SnSi2Ge3 (I-4m2, No. 119), ε_biax = -1.5% in the (001) plane
functional: PBE
remark: doubtful
strain energy: 4.234 meV atom⁻¹

Mo6GaAs (Pm-3, No. 200)
functional: PBE
lattice parameter a: 4.960 Å
mass per unit volume: 9.802 g/cm^3
nearest-neighbor distance averaged over all atoms: 2.553 Å
smallest first-neighbour distance of molybdenum: 2.480 Å
maximum first-shell Mo–neighbour separation r_max: 3.037 Å

CdZnSn2Sb4 (Fmm2, No. 42)
functional: MACE-MPA-0 (machine-learned potential)
V/N: 34 Å3/atom

Ba2LaAg5S6 (C2/m)
functional: PBEsol
lattice parameter a: 13.78 Å
cell length b: 4.225 Å
c: 11.03 Å
mass per unit volume: 5.937 g/cm^3
nearest-neighbor distance averaged over all atoms: 2.607 Å
∠(a, c) of the conventional cell: 93.88 °
experiment: a = 13.909, b = 4.229, c = 11.213 Å (single crystal, 115 K, single-crystal X-ray diffraction, on the paper's own axes)

Ga2AlP3 (Cm)
functional: PET-OMat-S+D3(BJ) (machine-learned potential)
V/N: 20 Å3/atom

HfZr (P-6m2), +1% biaxial strain in the (0001) plane
functional: revPBE
computed band gap: 0.0 eV

hexagonal close-packed Al
functional: PBE
electronic density of states at the Fermi level N(EF): 0.423 states/eV per atom
energy relative to fcc: 33.16 meV atom⁻¹

Hf5TiN6 (P2/m, No. 10)
functional: PBEsol
mean Ti-site bond distance (CN = 6): 2.202 Å

HfTaNiSi2 (I-4m2, No. 119)
functional: PBEsol
mass per unit volume: 10.18 g/cm^3
nearest-neighbor distance averaged over all atoms: 2.475 Å
lattice parameter a: 3.786 Å
c: 10.80 Å
mean Ta-site bond distance (CN = 8): 2.565 Å

SnSi3C2Ge2 (Pm, No. 6), pressure: 20 GPa
functional: r2SCAN
V/N: 14 Å3/atom

AlN
functional: HSE06
computed band gap: 5.6 eV
experiment: band gap 6.05 eV (2H, direct)

Nb2AsP (Imm2, No. 44), under uniaxial strain of +1.5% in the [001] direction
functional: RPBE
remark: doubtful
D(E) averaged from about 0.2 eV below to about 0.2 eV above EF: 0.181 states/eV per atom

10H-ZnS, under uniaxial strain of -1.2% in the [0001] direction
functional: Stillinger-Weber (force field)
strain energy: 0.572 meV atom⁻¹
uniaxial stress (tension positive): -0.804 GPa

Rb4MgCo3F12 (Im-3m, No. 229)
functional: r2SCAN
highest spin magnetic moment among all atomic sites: 2.750 Bohr magnetons

InAl2P3 (Cmc21, No. 36)
functional: PET-OMat-S (machine-learned potential)
V/N: 22 Å3/atom

Cd2SeTe (P-6m2), at 6 GPa
functional: PBE
V/N: 24 Å3/atom

NiSc (Pm-3m, No. 221), ε_biax = -1.5% in the (001) plane
functional: r2SCAN
average vF: 6.478 10⁵ m/s
average in-plane stress (tensile positive): -3.066 GPa

InGaP2 (P3m1, No. 156), pressure: 6 GPa
functional: PBEsol
lattice parameter a: 3.886 Å
c: 6.459 Å
mass per unit volume: 4.845 g/cm^3
nearest-neighbor distance averaged over all atoms: 2.351 Å
mean P-site bond distance (CN = 4): 2.396 Å

GaAl2As3 (P3m1)
functional: GFN1-xTB (tight binding)
V/N: 22 Å3/atom

SiGe2 (P-6m2, No. 187)
functional: AM05
computed band gap: 0.2 eV

InGaAl2Sb4 (P-4m2)
functional: AM05
V/N: 31 Å3/atom

In3BP4 (P-43m, No. 215)
functional: MS2
computed band gap: 0.7 eV

Nb3Se2S4, 2D form
functional: PET-OMat-S (machine-learned potential)
average in-plane Young's modulus of the sheet: 63.13 N/m

WMoO6 (Amm2), +2.4% shear strain between [100] and [010]
functional: HSE06@PBE
computed lowest direct bandgap: 2.917 eV